Calculated properties

According to HSE06@PBE, monoclinic AlB3N4 [#6] (uniaxial [100] strain of -1%) has a calculated band-gap energy of 4.20 eV.
According to PW91, InAlO3 [P63/mmc] (on the lattice of InGaO3) has a calculated band-gap energy of 1.96 eV.
According to HSE06@PBE, Si2N2O [Cmc21] (-1% uniaxial strain along [001]) has a calculated band-gap energy of 6.46 eV.
According to HSE06, orthorhombic BiCu3S3 [#19] (-3.6% (100) biaxial strain) has a calculated band-gap energy of 1.24 eV. In the lab, unstrained BiCu3S3 (P212121) shows an optical gap of 1.4 eV (direct forbidden Tauc fit, optical absorption).
At the AM05 level, hexagonal GaYGe [#189] (in the YGaPb lattice) shows a calculated band-gap energy of 0.00 eV.
At the GW (G0W0@PBE) level, AlBN2 [P3m1] (at 20 GPa) shows a calculated band-gap energy of 5.30 eV.
According to HSE06+D3(BJ), wurtzite GaAs [P63mc] has a calculated band-gap energy of 1.28 eV. In the lab, GaAs (phase not stated) shows a band gap of 1.5 eV (onset of fitted square-root DOS curve after zero-loss subtraction, EELS).
At the HSE06@PBE level, monoclinic ordered CdS0.25Se0.5Te0.25 [#6] (+1% (001) biaxial strain) shows a calculated band-gap energy of 1.02 eV.
At the HSE06@PBE level, rhombohedral HfCs2Cl3I3 [#160] shows a calculated band-gap energy of 3.85 eV.
According to PBEsol, trigonal Ga6N3P2As [#156] (-2.4% (0001) biaxial strain) has a calculated band-gap energy of 0.00 eV.
According to r²SCAN, VGeSi [P4mm] has a calculated band-gap energy of 0.00 eV.
At the PBE level, hexagonal molybdenum [#191] shows a calculated band-gap energy of 0.00 eV. Measurements on Mo (Im-3m) find a band gap of 0 eV (a metal, no gap).
At the HSE06 level, a two-dimensional structure of GeBiSbS4 shows a calculated band-gap energy of 0.47 eV.
According to HSE06@PBE, trigonal KRbGeF6 [#156] has a calculated band-gap energy of 8.14 eV.
According to HSE06@PBE, monoclinic ordered Mg0.5Cd0.25Zn0.25S [#6] has a calculated band-gap energy of 3.16 eV.
At the SCAN level, L10 AgAu (uniaxial [100] strain of -3%) shows a calculated band-gap energy of 0.00 eV.
According to rev-vdW-DF2, cubic TiSnSr2O6 [#225] has a calculated band-gap energy of 3.14 eV.
According to PBE, cubic perovskite strontium hafnate has a calculated band-gap energy of 3.74 eV. As measured, it has a band gap of 6.1 eV (cubic perovskite).
At the r²SCAN level, LuBiTi2O6 [P4/mmm] (at 2 GPa) shows a calculated band-gap energy of 0.00 eV.
According to HSE06, triclinic TiCoLi2O4 [#1] (Cm ordering) has a calculated band-gap energy of 2.68 eV.
According to HSE06, orthorhombic InAl2Sc3N6 [#25] has a calculated band-gap energy of 2.16 eV.
At the LDA level, rhombohedral ordered In0.5Al0.5N [#160] shows a calculated band-gap energy of 0.87 eV. Experiment gives In0.5Al0.5N (alloy, wurtzite, P63mc) an optical gap of 2.56 eV (film, sputtered on sapphire, degenerate n-type 10^20-10^21 cm-3, Burstein-Moss shifted).
According to PBEsol, K2NiF4-type strontium orthostannate [#139] (+2.4% (100) biaxial strain) has a calculated band-gap energy of 2.51 eV. When unstrained Sr2SnO4 (Cmce) is measured, the optical gap is 4.6 eV (roughly, at an unstated temperature, by optical absorption).
At the LDA level, tetragonal zinc oxide [#123] (-1.2% (001) biaxial strain) shows a calculated band-gap energy of 0.00 eV. Experimentally, unstrained ZnO (P63mc) has a band gap of 3.4 eV (298 K).